First-principles data

When K$_{2}$Pd$_{3}$Se$_{4}$ (Fmmm) is calculated with GGA-PBEsol, the calculated minimum vertical band gap is 0.693 eV. We ran evGW@r2SCAN on Mg$_{3}$ZnO$_{4}$ (Cmmm) (-2% biaxial strain parallel to (001)) and found that its calculated minimum vertical band gap is 7.342 eV. When CdGePSb (I2$_{1}$2$_{1}$2$_{1}$) (in the CdGePAs lattice) is calculated with HSE, the calculated minimum vertical band gap is 0.932 eV. We ran B1WC on Sc2InGaN4 (R3m) and found that its calculated minimum vertical band gap is 2.570 eV. We ran DFT-LDA on Hf$_{2}$SnGeO$_{8}$ (Cmmm) and found that its calculated minimum vertical band gap is 1.852 eV. We ran GGA-PBEsol on SnSiO$_{4}$ (P222$_{1}$) and found that its calculated minimum vertical band gap is 2.887 eV. We ran HSE on 2H-tungsten diselenide (+4.5% biaxial strain parallel to (0001)) and found that its calculated minimum vertical band gap is 1.410 eV. Experiment gives unstrained WSe2 (P63/mmc) a smallest direct gap of 1.69 eV (0 K, reflectance of the A exciton). When CaZrRhAl (F$\bar{4}$3m) is calculated with B3LYP, the calculated minimum vertical band gap is 2.004 eV. We ran DD-RSH-CAM on wurtzite gallium phosphide (-1.5% biaxial strain parallel to (11$\bar{2}$0)) and found that its calculated minimum vertical band gap is 2.076 eV. When GaP (wurtzite, P63mc) is measured, the band gap is 2.13 eV (nanostructure, 4 K). When BeAl2Te3Se (P1) (-1.5% uniaxial strain along [100]) is calculated with HISS, the calculated minimum vertical band gap is 2.696 eV. When Cs2Te5 (C2/m) is calculated with HSE, the calculated minimum vertical band gap is 1.330 eV. When ZrTi$_{2}$Ni$_{3}$Si$_{3}$ (P3m1) (-1.5% biaxial strain parallel to (0001)) is calculated with MS2, the calculated minimum vertical band gap is 1.005 eV. We ran AM05 on Mg$_{2}$SeTe (P3m1) and found that its calculated minimum vertical band gap is 1.808 eV. We ran HSE on LaSF (Pnma) and found that its calculated minimum vertical band gap is 4.060 eV. When LaSF (P4/nmm) is measured, the band gap is 2.8 eV (optical absorption edge). We ran LC-ωPBE on anhydrite (CaSO4) (Cmcm) (-1.6% uniaxial strain along [100]) and found that its calculated minimum vertical band gap is 14.44 eV. We ran HSEsol+SOC on ZnSnAsSb (R3m) and found that its calculated minimum vertical band gap is 0.342 eV. We ran evGW@r2SCAN on ScCd3AlO6 (R3m) (at 8 GPa) and found that its calculated minimum vertical band gap is 2.465 eV. We ran r2SCAN0 on Sr3PbS4 (Pmmm) and found that its calculated minimum vertical band gap is 3.926 eV. When CsIrS2 (R3m) is calculated with evGW0@PBEsol, the calculated minimum vertical band gap is 2.170 eV. We ran HSE on Cd$_{2}$Sn$_{3}$O$_{8}$ (C2/m) (under an applied pressure of 1.5 GPa) and found that its calculated minimum vertical band gap is 2.994 eV. We ran HISS on YSc4InN6 (Pmmm) and found that its calculated minimum vertical band gap is 2.075 eV. We ran GW (G0W0 from r2SCAN) on LaAuTe2 (C2/m) and found that its calculated minimum vertical band gap is 1.492 eV. We ran HSE06+D3(BJ) on Sn$_{3}$S$_{5}$Se (P31m) (+1.5% (0001) biaxial strain, out-of-plane dimension fixed) and found that its calculated minimum vertical band gap is 2.239 eV, its E$_{strained}$ − E$_{unstrained}$ is 5.362 meV per atom and its average in-plane stress (σ$_{xx}$ + σ$_{yy}$)/2 (tensile > 0) is 2.493 GPa. We ran GGA-PBEsol on Ca$_{2}$LaAgF$_{8}$ (I4/mmm) and found that its calculated minimum vertical band gap is 3.535 eV.